Calculated properties

1. Sr2CaTaO6 (P21/c), Ba substituting for Ca, 1 in 4: r2SCAN+SOC (remark: doubtful: it includes the strain energy of another functional's geometry) substitutional energy 1.53 eV
2. AgCuPt3W (I4/mmm): revTPSS heat of formation -0.13 eV atom⁻¹
3. Heusler SnCuRh2: HSE06 (remark: doubtful: it includes the strain energy of another functional's geometry) heat of formation -0.54 eV atom⁻¹
4. BiCaBa2O6 (R-3), (11-20) facet, 6.1 Å film: HISS (remark: doubtful: it includes the strain energy of another functional's geometry) surface energy σ 0.80 J m⁻²
5. Sc6SiSe5, thin film exposing the (010) face, about 12 Å thick ({110} on the underlying cubic axes): HSE06 computed electronic band gap 0.00 eV
6. In5Ni2Zr (I4/mmm), (100) facet, 6.5 Å film: r2SCAN computed electronic band gap 0.00 eV
7. MnAgO2 (C2/m), Vac_Mn^0, 36-atom cell: PBE0-1/3 (remark: not the ground state) computed largest Eg near the Fermi energy 1.105 eV, computed E_LUMO − E_HOMO 0.000 eV, net spin magnetic moment per cell 29 μB, max. atomic spin moment ms 3.852 μB; vs experiment: undoped MnAgO2 (C2/m): band gap = 1.43 eV (powder, indirect optical transition)
8. Nb4VIr5 (P4/mmm), (110) surface, 8.0 Å film: r2SCAN E_vac − EF 4.53 eV